Computed values

When Y2AsPO8 in I-4m2 is calculated with LDA, the enthalpy of formation is -2.97 eV/atom. We ran PBE on the neutral point defect Va_{Mn} in Na2MnCl4 in Pbam (supercell size: 28 atoms) and found that its total spin moment ms of the cell is 13 μB and its largest single-site spin moment (m_max) is 4.361 μB. When ordered Si1.5Ge1.5N4 in C2 is calculated with PBEsol, the enthalpy of formation is -0.62 eV/atom. We ran PBE on RbLiO in Pnma and found that its V/N is 17.8 Å^3/atom. In experiments on it, the volume is 17.11 Å³/atom (diffraction). When ordered InTe0.5Se0.5 in Pmn2_1 is calculated with PBE, the electron band mass is 0.19 m_e. We ran PBEsol+D3(BJ) on the (11-20) surface of Mg2SSe in R3m (8.3 Å film) and found that its CBM depth below vacuum is 3.26 eV. We ran PBEsol on Co3Ni3Sn4Te3S in Cm and found that its density of states within about 0.4 eV of the Fermi energy is 0.679 states/eV per atom. When the (100) surface of GaSbP2 in Ima2 (9.6 Å film) is calculated with PBEsol, the E_surf is 0.74 J m⁻². When GaAl3PSb2As in Pm is calculated with r2SCAN+rVV10 (remark: doubtful: it includes the strain energy of another functional's geometry), the enthalpy of formation is -0.37 eV/atom. When MoRuN2 in Pnnm is calculated with LDA, the density of states within about 0.2 eV of the Fermi energy is 0.776 states/eV per atom. We ran HSE06@PBE on the (100) face of anatase-type zirconia in I4_1/amd (6.0 Å slab) and found that its calculated band gap Eg is 5.53 eV. When bulk ZrO2 (phase not stated) is measured, the band gap is 5.8 eV. We ran PBE on the (11-20) face of ordered Cd0.5Zn0.5S0.5Se0.5 in P3m1 (4.1 Å slab) and found that its average nearest-neighbor distance is 2.363 Å, its film thickness measured between the outermost atomic centers is 2.420 Å and its min. internuclear distance is 2.281 Å.